First-principles data

Sc5Al3N8 in P-4, neutral O interstitial, 32-atom cell
functional: r2SCAN meta-GGA
calculated widest gap near the Fermi level: 2.875 eV
calculated gap between filled and empty levels: 2.875 eV

InAlPAs in I212121, orthorhombic
functional: LC-ωPBE
calculated widest gap near the Fermi level: 6.240 eV
calculated gap between filled and empty levels: 6.240 eV

HfSn2Pt2S10 in P3m1, trigonal, Ga replacing Sn (Ga_Sn) (site 1 of 2), 1 in 6
functional: r2SCAN+rVV10
calculated widest gap near the Fermi level: 0.618 eV
calculated gap between filled and empty levels: 0.000 eV

MgBi2O6 in P42/mnm, tetragonal, As replacing Bi (As_Bi), 25% As
functional: optB88-vdW
calculated widest gap near the Fermi level: 0.722 eV
calculated gap between filled and empty levels: 0.000 eV
experiment: undoped MgBi2O6 (P42/mnm): optical gap = 1.61 eV (diffuse reflectance)

Mg2SnZnO4 in Pmm2, orthorhombic, Au replacing Zn (Au_Zn), 1 in 4
functional: DFT-LDA
calculated widest gap near the Fermi level: 0.848 eV
calculated gap between filled and empty levels: 0.000 eV

Li14P2N6O3 in P-3, trigonal, neutral O self-interstitial (O_i), 25-atom cell
functional: r2SCAN0
calculated widest gap near the Fermi level: 6.500 eV
calculated gap between filled and empty levels: 6.500 eV

LiTiP2O7 in P21, Si substituting for P (site 2 of 2), 1 in 8
functional: B3LYP
calculated widest gap near the Fermi level: 2.849 eV
calculated gap between filled and empty levels: 0.571 eV
net spin moment of the cell: 3 μB
largest spin moment on one atom: 0.760 μB

Sn5S6Se4, N replacing S (N_S) (site 2 of 3) in a sheet, 1 in 12
functional: r2SCAN meta-GGA
calculated widest gap near the Fermi level: 0.857 eV
calculated gap between filled and empty levels: 0.857 eV

Ba3NiO4 in R-3c, rhombohedral
functional: r2SCAN meta-GGA
calculated widest gap near the Fermi level: 1.140 eV
calculated gap between filled and empty levels: 1.140 eV

ZrSnPtS6 in P3m1, trigonal
functional: HSE06+D3(BJ)
calculated widest gap near the Fermi level: 1.278 eV
calculated gap between filled and empty levels: 1.278 eV

Mg2RhBiO6 in R3, rhombohedral, neutral Mg vacancy (V_Mg) (site 2 of 2), 40-atom cell
functional: r2SCAN+SOC
calculated widest gap near the Fermi level: 0.237 eV
calculated gap between filled and empty levels: 0.000 eV

SrMgS2O8 in R-3, rhombohedral, neutral O vacancy (V_O) (4-fold site), 48-atom cell
functional: r2SCAN meta-GGA
calculated widest gap near the Fermi level: 5.803 eV
calculated gap between filled and empty levels: 5.803 eV

CsLiMgS2 in C2/m, monoclinic, P replacing S (P_S) (5-fold site), 1 in 12
functional: M11
remark: doubtful
calculated widest gap near the Fermi level: 6.389 eV

stannite CZTS
functional: LDA+U
calculated widest gap near the Fermi level: 0.349 eV
calculated gap between filled and empty levels: 0.349 eV

CsLuTe2 in P63/mmc, hexagonal, Y replacing Lu (Y_Lu), 1 in 8
functional: DFT (PBEsol)
calculated widest gap near the Fermi level: 1.145 eV
calculated gap between filled and empty levels: 1.145 eV

LiZnBO3 in P-1, triclinic, neutral O vacancy (V_O) (site 5 of 6), 48-atom cell
functional: HSE06 hybrid DFT
calculated widest gap near the Fermi level: 4.333 eV
calculated gap between filled and empty levels: 4.333 eV

ScInN2 in C2/c
functional: DD-r2SCANH
calculated widest gap near the Fermi level: 2.971 eV
calculated gap between filled and empty levels: 2.971 eV

Cd2Zn4S5Se in Pm, monoclinic
functional: SOGGA
calculated widest gap near the Fermi level: 1.364 eV
calculated gap between filled and empty levels: 1.364 eV

TaNbO5 in C2, monoclinic
functional: SCAN0
calculated widest gap near the Fermi level: 5.321 eV
calculated gap between filled and empty levels: 5.321 eV

YGaAl2N4 in Pm, monoclinic
functional: HSE06 hybrid DFT
calculated widest gap near the Fermi level: 3.385 eV
calculated gap between filled and empty levels: 3.385 eV

MgV2O6 in C2/m, Br substituting for O (2-fold site), 1 in 36
functional: HISS
remark: doubtful: this method may have relaxed the cell to another structure than the given one
calculated widest gap near the Fermi level: 3.605 eV
calculated gap between filled and empty levels: 3.605 eV

stannite Cu2CdSiTe4, Cr replacing Cu (Cr_Cu), 1 in 8
functional: GW (G0W0 from r2SCAN)
calculated widest gap near the Fermi level: 0.362 eV
calculated gap between filled and empty levels: 0.362 eV

Cd3Zn2S5 in C2, monoclinic
functional: DD-r2SCANH
calculated widest gap near the Fermi level: 2.998 eV
calculated gap between filled and empty levels: 2.998 eV

scheelite-type yttrium orthovanadate, Ru replacing vanadium (Ru_V), 1 in 4
functional: rMS-RPBEl
calculated widest gap near the Fermi level: 1.239 eV
calculated gap between filled and empty levels: 0.582 eV
experiment: undoped YVO4 (I41/amd): optical gap = 4.0 eV (approximate absorption edge)

γ-silicon nitride in Fd-3m, cubic, Mg replacing Si (Mg_Si) (6-fold site), 4.17% Mg
functional: r2SCAN meta-GGA
calculated widest gap near the Fermi level: 3.742 eV
calculated gap between filled and empty levels: 0.000 eV
experiment: undoped Si3N4 (γ, spinel, Fd-3m): band gap = 5.05 eV (direct)

silica in C2/c, monoclinic
functional: DD-r2SCANH
calculated widest gap near the Fermi level: 10.48 eV
calculated gap between filled and empty levels: 10.48 eV
experiment: SiO2 (P3221): optical gap = 8.5 eV (the onset of absorption, not the exciton's peak, at 80 K, by optical absorption, on a single crystal)

LiCu2SbSe4 in I-42m
functional: AM05
calculated widest gap near the Fermi level: 0.858 eV
calculated gap between filled and empty levels: 0.000 eV

NaIn2GaI4 in P2/m, monoclinic
functional: evGW@r2SCAN
calculated widest gap near the Fermi level: 2.378 eV
calculated gap between filled and empty levels: 2.378 eV

AgCo2GaF8 in Cmmm, orthorhombic
functional: HSE06 hybrid DFT
remark: not the ground state
calculated widest gap near the Fermi level: 3.430 eV
calculated gap between filled and empty levels: 3.430 eV
largest spin moment on one atom: 2.728 μB

germanium carbide in P3m1, trigonal
functional: HSEsol
calculated widest gap near the Fermi level: 2.612 eV
calculated gap between filled and empty levels: 2.612 eV

CaGa4O7 in C2/c, monoclinic, C replacing O (C_O) (site 2 of 4), 7.14% C
functional: HSE06 hybrid DFT
calculated widest gap near the Fermi level: 3.313 eV
calculated gap between filled and empty levels: 3.313 eV
net spin moment of the cell: 2 μB

hexagonal perovskite Ba5Ta4O15, Hf replacing Ta (Hf_Ta) (3-fold site), 1 in 4
functional: HSE06 hybrid DFT
calculated widest gap near the Fermi level: 3.647 eV
calculated gap between filled and empty levels: 0.000 eV
net spin moment of the cell: 1 μB
largest spin moment on one atom: 0.309 μB
experiment: undoped Ba5Ta4O15 (P-3m1): band gap = 3.98 eV (powder, UV-vis diffuse reflectance)